Computed values

According to PBE+U, Li2MnP2O7 [C2/c] has a theoretical lowest unoccupied minus highest occupied band energy on the Brillouin-zone sampling grid (can exceed the band gap, 0 if smaller than 0.1 eV) of 3.47 eV.
According to HSE06, ordered Hf₀.₂₅Ti₀.₂₅Zr₀.₅O₂ [P1̄, triclinic] (-1.5% isotropic strain within the (001) plane) has a theoretical VBM–CBM gap of 4.1 eV.
At the SevenNet-0 (machine-learned potential) level, the Mn-Fe-Co-Ni compound MnFe₂Co₂Ni₇ [Amm2, orthorhombic] (-1.2% isotropic strain within the (001) plane) shows a volume per atom of 11 Å3/atom.
According to r²SCAN+rVV10, beta-V2O5 [P21/m] (remark: without LO-TO splitting) has a highest optical phonon frequency at Γ of 1100 cm^-1. In experiments on it, the highest zone-centre phonon is 1017 cm⁻¹ (powder, Raman spectroscopy).
At the PBE level, KAlMo2O8 [P-3m1] (+2.4% biaxial strain in the (0001) plane, other dimensions held) (remark: doubtful) shows an electron effective mass of 4.13 m₀.
According to PBE, tantalum niobium carbide (Ta₅NbC₆) [Pmmm, orthorhombic] has a first-shell C bond distance (max.) of 2.250 angstrom.
At the PBEsol level, ordered CoGe₀.₂₅Si₀.₇₅ [P2₁, monoclinic] (under uniaxial strain of +1.5% in the [001] direction) shows a unit cell dimension a of 6.249 angstrom, a unit-cell parameter b of 4.422 angstrom, a c of 6.395 angstrom, a ρ_calc of 7.379 g/cm³, a mean nearest-neighbour distance of 2.313 angstrom and a shortest center-to-vertex distance in the Ge coordination polyhedron of 2.355 angstrom.
According to LDA, ordered Si₀.₅Ge₂.₅N₄ [Pm, monoclinic] (under uniaxial strain of -1.5% in the [010] direction) has an electron effective mass of 0.33 m₀.
At the PBEsol level, Pd₆AlBBi [P6̄, hexagonal] (under uniaxial strain of -2.4% in the [0001] direction) shows a near-Fermi-level density of states (DOS, window half-width ≈ 0.2 eV) of 0.317 states/eV per atom, a strain energy per atom of 3.408 meV/atom and a uniaxial stress (tension positive) of -3.181 GPa.
At the PBEsol level, ordered Zn₁.₅Cd₀.₅SnO₄ [Pm, monoclinic] shows a unit cell dimension a of 5.323 angstrom, a unit-cell parameter b of 3.280 angstrom, a c of 9.623 angstrom, a ρ_calc of 6.662 g/cm³, a mean nearest-neighbour distance of 1.992 angstrom and a ∠(a, c) of the conventional cell of 90.81 degrees.
According to PBEsol, Ti2TaNbRu4 [P4/mmm] (+2% biaxial strain in the (001) plane, other dimensions held) (remark: doubtful) has a near-Fermi-level density of states (DOS, window half-width ≈ 0.2 eV) of 0.885 states/eV per atom.
At the r²SCAN level, titanium chromium aluminum carbide (Ti₃Cr₃Al₂C₄) [P3̄m1, trigonal] (using the Ti₃Ta₃Al₂C₄ cell parameters) shows a theoretical VBM–CBM gap of 0.0 eV.